formula, space group, system, functional, result, measured
Ag4Pt4Bi, I4/mmm, -, DFT (PBEsol), average DOS within approximately ±0.2 eV of the Fermi level 0.516 states/eV per atom; Voigt–Reuss–Hill shear modulus 36.43 GPa; VRH Young's modulus 101.6 GPa; elastic stiffness coefficient c11 209.0 GPa; elastic stiffness coefficient c12 124.4 GPa; elastic stiffness coefficient c13 143.6 GPa, -
InCuIrTi, F-43m, under biaxial strain of +1.6% in the (111) plane, DFT (r2SCAN), lattice parameter a 6.328 angstrom; crystal density 10.98 g cm⁻³; average nearest-neighbor distance 2.664 angstrom; shortest Cu nearest-neighbour distance 2.678 angstrom; maximum first-shell bond length around copper 2.760 angstrom; strain along the (111) plane normal -1.371 %, -
CoPd4, I4/m, no spin, TM, average DOS within approximately ±0.4 eV of the Fermi level 1.955 states/eV per atom, -
Au5BiS4, P-1, -, DFT (PBEsol), mean atomic volume 22.2 Å3/atom, -
rock-salt NbC, -, under biaxial strain of +1.6% in the (110) plane, DFT (PBEsol), average DOS within approximately ±0.2 eV of the Fermi level 0.369 states/eV per atom; average Fermi velocity 7.944 10⁵ m/s; total energy per atom referenced to zero strain 11.25 meV/atom; average in-plane stress (tensile positive) 10.09 GPa, -
Rh4La3Si4, Immm, -, PET-OMAD-S (machine-learned potential), lowest zone-center optical phonon frequency (negative if imaginary) 41.43 cm-1, -
ScSn2N3, P-3m1, -, hybrid DFT (HSE06), calculated band-gap energy 0.00 eV, -
Al2Mg4Y3, C2/m, -, DFT (r2SCAN), mean atomic volume 24.4 Å3/atom, -
NiPt2Co2, Imm2, -, EAM (force field), lowest zone-center optical phonon frequency (negative if imaginary) 75.44 cm-1, -
alpha-PbO2-type SnO2, Pbcn, -, PET-OMAD-S+D3(BJ) (machine-learned potential), mean atomic volume 11.7 Å3/atom, SnO2 (P42/mnm): volume = 11.91 Å³/atom (diffraction)
Ni3N, P6_322, "(10-10) in-plane biaxial strain of +3%, no out-of-plane cell relaxation", r2SCAN+rVV10, average DOS within approximately ±0.2 eV of the Fermi level 0.623 states/eV per atom, -
MoAlN2, P-3m1, -, optB86b-vdW, average DOS within approximately ±0.2 eV of the Fermi level 0.292 states/eV per atom; average Fermi velocity 6.119 10⁵ m/s, -
GaMo2C, R3m, -, GAM, average DOS within approximately ±0.2 eV of the Fermi level 0.538 states/eV per atom; average Fermi velocity 4.536 10⁵ m/s, -
La3Rh2NiSn3, P-62m, -, DFT (PBEsol), lowest zone-center optical phonon frequency (negative if imaginary) 84.96 cm-1, -
GaAgPdPt, P4mm, -, r2SCAN+SOC, calculated band-gap energy 0.00 eV, -
MgSb2, Cmce, -, DFT (PBEsol), bulk elastic modulus 45 GPa, -